{"compound": "ordered Sn0.125Ge0.875", "space_group": "P3m1, trigonal", "method": "DFT (PBE)", "average volume per atom [Å^3/atom]": 25}
{"compound": "ordered Hf0.25Zr0.25Ti0.5O2", "space_group": "Pm, monoclinic", "system": "+2% axial strain in the [001] direction", "method": "DFT (PBE)", "average volume per atom [Å^3/atom]": 19}
{"compound": "Li2Zn", "space_group": "P6/mmm", "method": "PET-OMat-S (machine-learned potential)", "average volume per atom [Å^3/atom]": 15}
{"compound": "ZrGeSi2O8", "space_group": "P3", "system": "at 2 GPa", "method": "DFT (PBE)", "average volume per atom [Å^3/atom]": 18}
{"compound": "Co3Rh", "space_group": "P21/m, monoclinic", "system": "-1.5% isotropic strain within the (100) plane", "method": "DFT-LDA", "average volume per atom [Å^3/atom]": 11}
{"compound": "In3Au2Sb", "space_group": "R3m, rhombohedral", "system": "+2% isotropic strain within the (0001) plane", "method": "DFT (PBEsol)", "average volume per atom [Å^3/atom]": 24}
{"compound": "CoBe12", "space_group": "I4/mmm, tetragonal", "method": "DFT (PBEsol)", "average volume per atom [Å^3/atom]": 8}
{"compound": "SnHf3O8", "space_group": "P-43m, cubic", "method": "revPBE", "average volume per atom [Å^3/atom]": 12}
{"compound": "NiPtGe2", "space_group": "Pmn21, orthorhombic", "method": "DFT (PBE)", "average volume per atom [Å^3/atom]": 15}
{"compound": "VTaCN", "space_group": "P31m, trigonal", "method": "PET-OMAD-S (machine-learned potential)", "average volume per atom [Å^3/atom]": 10}
{"compound": "AlB2N3", "space_group": "C2/m", "system": "at 0.5 GPa", "method": "r2SCAN+rVV10", "average volume per atom [Å^3/atom]": 10}
{"compound": "AuNi3", "space_group": "Imm2, orthorhombic", "method": "EAM (force field)", "average volume per atom [Å^3/atom]": 13}
{"compound": "CaMg2Sb2", "space_group": "P-3m1", "method": "DFT (PBE)", "average volume per atom [Å^3/atom]": 29, "observed": "volume 28.51 Å³/atom (diffraction)"}
{"compound": "gallium(III) arsenide", "system": "+1.5% isotropic strain within the (001) plane", "method": "RPBE", "average volume per atom [Å^3/atom]": 25, "observed": "unstrained GaAs (F-43m): volume 22.59 Å³/atom (diffraction)"}
{"compound": "Sc2ZnO4", "space_group": "Fd-3m, cubic", "system": "-2% isotropic strain within the (001) plane", "method": "DFT (PBEsol)", "average volume per atom [Å^3/atom]": 11}
{"compound": "SnGeO2", "space_group": "P4/nmm", "system": "+4.5% biaxial strain in the (001) plane", "method": "rev-vdW-DF2", "average volume per atom [Å^3/atom]": 17}
{"compound": "WS3", "space_group": "Pm-3m", "method": "DFT (PBE)", "average volume per atom [Å^3/atom]": 25}
{"compound": "Se5Te", "space_group": "C2, monoclinic", "system": "+1.5% isotropic strain within the (010) plane", "method": "DFT-LDA", "average volume per atom [Å^3/atom]": 25}
{"compound": "palladium(II) selenide", "space_group": "P63mc, hexagonal", "method": "DFT (PBEsol)", "average volume per atom [Å^3/atom]": 21, "observed": "PdSe (P42/mbc): volume 19.50 Å³/atom (153 K, diffraction)"}
{"compound": "zirconium nickel tin half-Heusler", "system": "-1% isotropic strain within the (001) plane", "method": "DFT (PBEsol)", "average volume per atom [Å^3/atom]": 18, "observed": "unstrained ZrNiSn (F-43m): volume 19.04 Å³/atom (diffraction)"}
{"compound": "ZrTiC2", "space_group": "R-3m", "method": "MACE-MPA-0 (machine-learned potential)", "average volume per atom [Å^3/atom]": 12}
{"compound": "Ni6BSi2", "space_group": "P-62m, hexagonal", "system": "+0.8% isotropic strain within the (10-10) plane", "method": "DFT (PBE)", "average volume per atom [Å^3/atom]": 10, "observed": "unstrained Ni6BSi2 (P-62m): volume 10.38 Å³/atom (diffraction)"}
{"compound": "ordered Ge0.25Si0.75O2", "space_group": "P312, trigonal", "system": "P312 atomic arrangement with 38% mixed pairs", "method": "MACE-MPA-0 (machine-learned potential)", "average volume per atom [Å^3/atom]": 17}
{"compound": "Chevrel-phase InMo6Se8", "space_group": "R-3, rhombohedral", "system": "-1% isotropic strain within the (0001) plane", "method": "PET-OMat-S (machine-learned potential)", "average volume per atom [Å^3/atom]": 21}